compound  space group  system  method  remark  result  observed
Mn2InSb  P-6m2  -  DFT (PBEsol)  -  formation energy 0.06 eV/atom  -
HfTiN2  P-6m2  -3% biaxial strain in the (10-10) plane  DFT (PBE)  -  theoretical band gap 0.00 eV  -
NaYBi  I4/mmm  (001) plane strained biaxially by -4.5%  DFT (PBE)  -  lattice constant a 4.287 Å; lattice constant c 17.94 Å; density 6.466 g/cm³; mean distance to the nearest neighbour 3.096 Å; shortest distance from Bi to its first shell of neighbours 3.128 Å; longest distance from Bi to its first shell of neighbours 3.300 Å  -
Pb2ZrHfO6  P4/mmm  -  SevenNet-0 (machine-learned potential)  -  volume 14.6 Å³/atom  -
Sr2BiNbO6  P4/mmm  -  DFT (r2SCAN)  -  volume 15.1 Å³/atom  -
delta′-NbN  P6_3/mmc  -  DFT (r2SCAN)  -  volume 10.7 Å³/atom  volume = 10.55 Å³/atom (diffraction)
AgSbTe2  P4_2/mmc  -  DFT (r2SCAN)  -  density of states within about 0.4 eV of the Fermi level 0.431 states/eV per atom; energy relative to the P4/mmm structure 96.25 meV/atom  -
Al4Sb3P  P-43m  under uniaxial strain of +3% in the [111] direction  DFT (PBEsol)  doubtful  static dielectric constant 13.4  -